Simulation summary

cesium hydroxide (CsOH) in No. 36; B3LYP; E_form: -1.4 eV atom⁻¹ [experimental value: CsOH (II): formation enthalpy -1.41 eV/atom]
ScNi2 in Fd-3m; BLYP; E_form: -0.6 eV atom⁻¹ [experimental value: formation enthalpy -129 kJ/mol (powder, direct synthesis calorimetry)]
tetragonal CsPb2Br5; r2SCAN+D4; E_form: -1.3 eV atom⁻¹
Magnéli phase tetravanadium heptoxide; vdW-DF-cx; E_form: -2.5 eV atom⁻¹ [experimental value: formation enthalpy -2657 kJ/mol, or -2.503 eV/atom (298 K)]
W5B21 in No. 176; LAK; E_form: -0.2 eV atom⁻¹
beryllium bromide (BeBr2) in No. 72; r2SCAN+rVV10; E_form: -1.1 eV atom⁻¹ [experimental value: formation enthalpy -88.4 kcal/mol (298 K)]
CdI2-type nickel ditelluride; RPBE; E_form: -0.2 eV atom⁻¹ [experimental value: formation enthalpy -21 kcal/mol (298 K)]
ZrO2 in P42/nmc; DFT (PBEsol); E_form: -3.5 eV atom⁻¹ [experimental value: ZrO2 (monoclinic, P21/c): formation enthalpy -263.1 kcal/mol (298 K)]
B1 lanthanum phosphide; rev-vdW-DF2; E_form: -1.6 eV atom⁻¹ [experimental value: formation enthalpy -72.2 kcal/mol (NaCl type)]
β-ferrous sulfate; DFT (PBEsol); E_form: -1.3 eV atom⁻¹ [experimental value: FeSO4 (phase not stated): formation enthalpy -928.4 kJ/mol (298 K)]
chalcopyrite silver gallium selenide in No. 122; hybrid DFT (HSE06); E_form: -0.6 eV atom⁻¹ [experimental value: formation enthalpy -0.6203 eV/atom (298 K, EMF)]
cadmium germanium phosphide chalcopyrite; BEEF-vdW; E_form: -0.1 eV atom⁻¹ [experimental value: formation enthalpy -97.2 kJ/mol]
alpha-Ce3Al; DFT (PBEsol); E_form: -0.1 eV atom⁻¹ [experimental value: formation enthalpy -110 kJ/mol (give or take 0.02, at 300 K, by direct isoperibol calorimetry)]
nickel phosphorus trisulfide (NiPS3) in No. 12; MS2; E_form: -0.4 eV atom⁻¹
bismuth oxyselenide (Bi2O2Se) in No. 139; PBE0; E_form: -0.9 eV atom⁻¹ [experimental value: formation enthalpy -437.7 kJ/mol, or -0.9072 eV/atom (298 K, temperature dependence of measured decomposition pressure)]
PrNi5 in No. 191; vdW-DF-cx; E_form: -0.3 eV atom⁻¹ [experimental value: formation enthalpy -160.6 kJ/mol (CaCu5 type)]
InF3 in R-3c; PBE+D3; E_form: -2.5 eV atom⁻¹ [experimental value: formation enthalpy -1189 kJ/mol]
copper metaborate CuB2O4; PBE0; E_form: -2.1 eV atom⁻¹
cobalt triantimonide (CoSb3) in No. 204; PBE0; E_form: -0.1 eV atom⁻¹ [experimental value: formation enthalpy -16 kcal/mol, or -0.173 eV/atom (single crystal, 298 K)]
V2GeC in P63/mmc; HSE06+D3; E_form: -0.6 eV atom⁻¹
C12A7 (Ca12Al14O33) in No. 82; RPBE; E_form: -2.9 eV atom⁻¹ [experimental value: Ca12Al14O33 (I-43d): formation enthalpy -19414 kJ/mol (298 K)]
alpha-BiB3O6 in C2; r2SCAN+rVV10; E_form: -2.3 eV atom⁻¹
zirconium silicon sulfide (ZrSiS) in No. 129; revPBE+D3; E_form: -1.4 eV atom⁻¹
cubic strontium titanate in No. 221; hybrid DFT (HSE06); E_form: -3.3 eV atom⁻¹ [experimental value: formation enthalpy -400.9 kcal/mol (298 K)]
Pr3Ga3Ge2O10S3 in P-62c; r2SCAN0; E_form: -2.4 eV atom⁻¹
C14 LaOs2; DFT (PBE); E_form: 0.0 eV atom⁻¹
Ba4Ge3S9Cl2 in P63; rVV10; E_form: -1.5 eV atom⁻¹
pseudo-hollandite TlCr5Se8; DFT (PBEsol); E_form: -0.5 eV atom⁻¹
chiolite (Na5Al3F14); vdW-DF3-opt2; E_form: -3.4 eV atom⁻¹ [experimental value: formation enthalpy -7580 kJ/mol (298 K, thermochemical tables)]
rhombohedral B4C in R-3m; r2SCAN+rVV10; E_form: -0.1 eV atom⁻¹ [experimental value: formation enthalpy -71.1 kJ/mol (298.15 K)]
half-Heusler TiPtSn in F-43m; LAK; E_form: -0.8 eV atom⁻¹
A15 Cr3Ir; LAK; E_form: 0.0 eV atom⁻¹